First-principles data

formula & space group & system & functional & remark & result & experiment \\
\hline
CaNi$_{4}$Ga$_{2}$ & P4$_{2}$/mnm, No. 136 & H interstitial & r2SCAN & - & binding energy E$_{b}$ of one inserted H atom 0.32 eV; effective volume of one added hydrogen atom 1.8 Å³; change in total magnetic moment of the cell on adding one H atom 0.00 Bohr magnetons & - \\
Th2SnSi3 & Imm2 & (001) surface & r2SCAN+rVV10 & - & surface energy σ 0.7 J m⁻² & - \\
Rh$_{3}$Te & I4/mmm, No. 139 & - & r2SCAN & the magnetic order is undecided & magnetization M 0.2 μ_B/atom & - \\
Na$_{2}$PbF$_{6}$ & P-31m, No. 162 & - & r2SCAN+rVV10 & - & effective hole mass m$_{h}$* along the direction of largest mass 23.11 mₑ; splitting between the top two valence bands at the VBM 0.17 eV; minimum CB to CB+1 separation ΔE$_{min}$ around the CBM 5.00 eV; smallest energy separation to the next band among states near the valence band maximum 0.00 eV & - \\
Rh$_{7}$Si$_{6}$Te$_{8}$ & P2$_{1}$/c, No. 14 & (100) face & RPBE & - & O adsorption energy (RPBE) 0.60 eV; adsorption energy of CO calculated with the RPBE functional -0.95 eV; ΔE(*O) − ΔE(*CO) (GGA-RPBE) 1.55 eV & - \\
BaNb2O3(PO4)2 & R-3c & - & r2SCAN & - & ρ$_{calc}$ 4.22 g/cm3; energy above the convex hull of competing phases -12 meV per atom; cohesive energy 6.17 eV per atom & - \\
CrVO4-type AlPO$_{4}$ & - & - & r2SCAN & - & optical dielectric constant calculated with r2SCAN 2.81 & AlPO4 (P3221): electronic permittivity 2.35 (along c, optical value quoted from Weber's handbook) \\
Rb$_{2}$PdF$_{6}$ & Fm-3m, No. 225 & - & r2SCAN & - & average volume per atom 17 Å³ per atom & volume 17.48 Å³/atom (diffraction) \\
Li3GaO3 & C2221 & - & r2SCAN & - & formation energy -2.1 eV per atom & - \\
+0.3%-strained Si with B concentration 1×10¹³ cm⁻³ & - & - & VASP (r2SCAN) & the next with an even envelope & separation from the next energy level 22.2 meV & - \\
Ni3CuAl4 & Im-3m & interstitial H & PBE & - & binding energy E$_{b}$ of one inserted H atom -0.77 eV; effective volume of one added hydrogen atom 3.3 Å³; change in total magnetic moment of the cell on adding one H atom 0.00 Bohr magnetons & - \\
Fe Σ5(210) with P & - & - & our DFT code (PBE) & - & solute segregation energy -1.00 eV per solute; embrittling potency 0.142 eV per solute; segregation energy of the least favorably bound solute -1.00 eV; grain boundary excess volume per unit area 0.838 angstrom & - \\
InNbO4 & P2/c & - & r2SCAN+rVV10 & - & ρ$_{calc}$ 6.27 g/cm3; energy above the convex hull of competing phases -58 meV per atom; cohesive energy 6.03 eV per atom & - \\
InTe-I & - & - & r2SCAN+rVV10 & - & average volume per atom 32 Å³ per atom & InTe (Fm-3m): volume 29.22 Å³/atom (diffraction) \\
Si: silicon with 3 B added and 4 Si removed, in charge state −2, structure 8db2bb & - & - & our DFT code (PBEsol) & - & net change in energy since the start -0.13 eV & - \\
CoGaGe & P4/nmm & - & r2SCAN & - & formation energy -0.1 eV per atom & - \\